Heusler Ni₂FeSi (space group Fm3̄m) | MACE-MPA-0 (machine-learned potential) | lowest zone-centre optic mode frequency (negative when imaginary) 175.0 cm⁻¹
GaBN₂ (space group P4̄m2) | PET-OMAD-S (machine-learned potential) (remark: without LO-TO splitting) | highest Γ-point phonon frequency 920 cm⁻¹
InGaAl₂Sb₄ (space group P4̄m2), -2% [110] uniaxial strain | PBE (remark: doubtful: the gap is so narrow that the bands may be inverted) | conduction-band effective mass 0.03 m_0
Cu₂WS₄, free-standing 2D crystal, +4% in-plane uniaxial strain perpendicular to the shortest lattice vector | PBEsol | direction-averaged hole mass mh (harmonic mean) 0.570 m_0 | strain energy 10.85 meV atom⁻¹ | uniaxial stress as force per unit width (positive for tension) 2.089 N/m
fluorite-type SiO₂ | LDA | cell volume per atom 7.8 Å^3/atom [lab value: SiO2 (P3221): volume = 13.03 Å³/atom (diffraction)]
HfS₂, free-standing 2D crystal | PBEsol | conduction band minimum below the vacuum level 5.18 eV
In₃Sn (space group Cm) | PBE | mean density of states in a window of roughly ±0.2 eV centred on EF 0.345 states/eV per atom
trigonal Te (space group P3₁21) | PBE | cell volume per atom 34.6 Å^3/atom [lab value: volume = 34.00 Å³/atom (diffraction)]